Cu2CdGeTe4 (I-42m) by r²SCAN => volume 28.6 Å³ per atom
barium antimonate (P-31m) by a calculation of effective masses (r2SCAN on HSE06's structure, without spin-orbit coupling) => hole mass in the lightest direction 3.19 mₑ, hole mass in the heaviest direction 5.47 mₑ, holes' distance to the next band at their edge 0.39 eV, electrons' least distance to the next band, among the states near their edge 2.79 eV, holes' least distance to the next band, among the states near their edge 0.00 eV, distance from the electrons' edge to the other spin's 0.00 eV
AgLi8Sr (R-3m) by r²SCAN => volume 23.0 Å³ per atom
ZrBrCl (Pm) by r2SCAN+rVV10 => formation energy -1.77 eV per atom
SbSr3Te3Y (P4/mmm), gap: HSE06, wavelength: 589, thickness: 500 by r2SCAN with spin-orbit coupling, by independent particles and with the shift to HSE06's gap (remark: rough) => absorption coefficient at 589 nm with spin-orbit coupling 8.93 per μm
SrCaAs2 (P-62m) by Boltzmann equation in r2SCAN+rVV10 => mean lattice thermal conductivity at 300 K by the Boltzmann equation in r2SCAN 4.19 W/(m K), lattice thermal conductivity in its worst direction at 300 K by the Boltzmann equation in r2SCAN 4.18 W/(m K), share of the lattice thermal conductivity that is tunnelling between modes at 300 K by the Boltzmann equation in r2SCAN 4 %, mean width of the phonons, as a share of their frequency, at 300 K by the Boltzmann equation in r2SCAN 1.6 %, ratio of the best direction's lattice thermal conductivity to the worst's at 300 K by the Boltzmann equation in r2SCAN 1.01, lattice thermal conductivity in r2SCAN with dispersion forces at 300 K in grains of 50 nm 2.2 W/(m K)
NaSc4Se5 (P63/mmc) by r2SCAN+rVV10 => volume 21.1 Å³ per atom
BSZr2 (P6_3/mmc) by PBEsol, fully quasi-harmonic => mean linear thermal expansion at 300 K in the full quasi-harmonic approximation by PBEsol 7.0 10⁻⁶/K [observed: linear thermal expansion coefficient 7.64 10⁻⁶/K (polycrystal, 99.03% dense, 295 to 1473 K)]
ScBr3Cl2 (C2/m) by r2SCAN+rVV10 => volume 27.9 Å³ per atom
Ni3Pd3Sn2As (P-62m) by the learned potential PET-OMATPES, at its own relaxed structure and not DFT's => volume in a learned potential, at its own relaxed structure 15.01 Å³ per atom, formation energy in a learned potential, at its own relaxed structures -0.318 eV per atom, energy above rivals in a learned potential, at its own relaxed structures 51 meV per atom
Re4SiV3 (Im-3m) by r²SCAN => net magnetic moment 0.00 μB per atom
RaTa2O6 (P-31m) by r²SCAN => volume 16.2 Å³ per atom
C2CuInTi4 (P-6m2) by GGA-PBEsol => calculated band gap 0.00 eV
Ba2PdRh3 (R-3m), wavelength: 633, thickness: 10 by GGA-PBEsol => least plasma energy over polarisations 2.90 eV, reflectance at 633 nm 57 %, plasmonic quality −ε1/ε2 at 633 nm 0.14, lightness L* 77, redness a* 5, yellowness b* 6
GaI5Sr (I-4) by HSE => volume 45.7 Å³ per atom
demicheleite-(Cl) (BiSCl) (Pnma) by an optimally tuned hybrid with spin-orbit coupling => calculated band gap 2.10 eV [observed: band gap 1.89 eV (experimental value quoted from Springer Materials)]
GeLi2S4Zn (Pmn2_1) by r2SCAN with independent particles and HSE06's gap, where absorption reaches 1 per μm => photon energy at which absorption reaches 1 per μm 3.53 eV
LuNi2Si3 (I4/mmm) by r²SCAN => volume 14.5 Å³ per atom
B2C2Li (P-3m1) by r2SCAN+rVV10, from the Fermi surface => mean plasma frequency 6.16 eV
Ag3Ca3P2Tl (P-62m) by PBEsol, fully quasi-harmonic => mean linear thermal expansion at 300 K in the full quasi-harmonic approximation by PBEsol 20.9 10⁻⁶/K
CaIn3 (Pm-3m) by r²SCAN => width of the hyperbolic range of photon energy 0.00 eV, chroma C* 1, lightness L* 94, redness a* 0.00, yellowness b* 1, least plasma energy over polarisations 7.35 eV
BaSr4CaO6 (Pmmm) by HSE => net magnetic moment 0.00 μB per atom
AlGaPd2 (Fm-3m) by GGA-PBEsol => net magnetic moment 0.00 μB per atom
AsCaPZn2 (P2/m) by r²SCAN => density 4.62 g/cm³, energy above competing phases 4 meV/atom, cohesive energy 3.08 eV/atom